When Ta2Se [P4/nmm] is calculated with optB86b-vdW, the DOS within ~0.4 eV of EF is 0.572 states/eV per atom. We ran SCAN on Hf4Si3Ge [Pm] and found that its DOS within ~0.4 eV of EF is 0.258 states/eV per atom. When Sr2AuBiO6 [C2/m] (-0.8% biaxial strain in the (010) plane) is calculated with GGA-PBEsol, the static dielectric constant ε0 is 17.7. When CoGa2 [P4/mmm] is calculated with GGA-PBEsol, the Debye temperature (elastic) is 418.1 K. We ran SevenNet-0 (machine-learned potential) on CoZnSi [P21/m] and found that its mean atomic volume is 13.6 A^3/atom. We ran SOGGA11 on LiBaAlSb2 [I-4m2] and found that its CBM effective mass is 0.31 m0. When mercury(I) fluoride [I4/mmm] (at 4 GPa) is calculated with r2SCAN+D3(BJ) (remark: without LO-TO splitting), the highest optical phonon frequency at Γ is 336 cm-1. We ran rVV10 on GaAl3N3Sb [P3m1] and found that its lowest q = 0 optical phonon frequency ν_opt (minus sign if imaginary) is 38.47 cm-1. When HgInAt4 [I-4] is calculated with MGGAC, the DOS within ~0.2 eV of EF is 0.520 states/eV per atom. When MgWRh2 [P4/mmm] is calculated with HSE, the lowest q = 0 optical phonon frequency ν_opt (minus sign if imaginary) is 132.1 cm-1. When ScMnFeCo3 [R3m] is calculated with MACE-MPA-0 (machine-learned potential), the bulk modulus K is 126 GPa. When Ru2PtAl3 [Cmmm] is calculated with rSCAN, the DOS within ~0.2 eV of EF is 0.219 states/eV per atom. We ran PET-MAD-S 1.6 (machine-learned potential) on Ti3Pt4 [I4/mmm] (-1.6% uniaxial strain along [100]) and found that its mean atomic volume is 16.0 A^3/atom. We ran r²SCAN on NbWCN [I41md] and found that its density ρ is 11.67 g/cm3, its nearest-neighbor distance averaged over all atoms is 2.110 Å, its unit-cell parameter a is 4.372 Å, its cell parameter along the c axis is 9.014 Å and its mean distance between the niobium site and the 6 closest atoms is 2.199 Å. We ran GGA-PBEsol on Ca2PtNi3 [R-3m] and found that its lowest q = 0 optical phonon frequency ν_opt (minus sign if imaginary) is 126.1 cm-1, its ab-plane electron-phonon resistivity at room temperature is 23.51 uOhm cm, its e-ph resistivity at room temperature (I ∥ c) is 20.18 uOhm cm, its λ is 0.263 and its mean free path le of conduction electrons at room temperature is 6.054 nm. When cadmium(II) oxide [F-43m] (at 6 GPa) is calculated with SCAN, the mean atomic volume is 15.4 A^3/atom. Measurements on CdO (Fm-3m) at ambient pressure find a volume of 12.94 Å³/atom (diffraction).